formula  symmetry  case  functional  remark  result  measured
CdAs2PbO6  R3  -  LDA  -  energy of formation -1.17 eV per atom  -
Al<sub>2</sub>B<sub>3</sub>P<sub>4</sub>As  R3m, #160  -  SOGGA  -  volume 15.2 Å³ per atom  -
TiSi3C4  R3m  at 4 GPa  PBEsol  -  lowest optical phonon at the zone centre (negative if imaginary) 103.5 cm⁻¹; mean lattice thermal conductivity at 300 K 129.9 W/(m K); lattice thermal conductivity across the c axis at 300 K 174.8 W/(m K); mean lattice thermal conductivity at 300 K with a single isotope of each element 148.6 W/(m K)  -
Zr3Cu2  I4/mmm  -  mBEEF  -  density of states within about 0.2 eV of the Fermi level 0.753 states/eV per atom  -
SnAuIrHf  I-4m2, #119  -  rSCAN  -  density of states within about 0.2 eV of the Fermi level 0.335 states/eV per atom; mean Fermi velocity 3.082 10⁵ m/s  -
spinel Mg<sub>2</sub>GeO<sub>4</sub>  -  -  HISS  without LO-TO splitting  top optical phonon 818 cm⁻¹  highest zone-centre phonon = 777 cm⁻¹ (powder, Raman)
Mg<sub>2</sub>Be<sub>2</sub>SeTe<sub>3</sub>  P-4m2, #115  -  PBEsol  -  static permittivity 9.2  -
Ir<sub>5</sub>Co<sub>3</sub>Nb<sub>4</sub>  P2/m, #10  -  PET-OMat-S (machine-learned potential)  -  highest zone-centre vibration of the computed cell 333.9 cm⁻¹  -
HgCu<sub>2</sub>SiSeS<sub>2</sub>Te  Cm, #8  -  r2SCAN  without LO-TO splitting  top optical phonon 463 cm⁻¹  -
ZnHf<sub>2</sub>N  R-3m, #166  (0001) plane strained biaxially by +1.2%  r2SCAN  without LO-TO splitting  top optical phonon 515 cm⁻¹  -
Hf3ZrCN3  Pmmm  -  MACE-MPA-0 (machine-learned potential)  -  bulk modulus 285 GPa  -
BiBaNa  P4/nmm, #129  -  vdW-DF3-opt2  -  mean electron mass 0.07 electron masses  -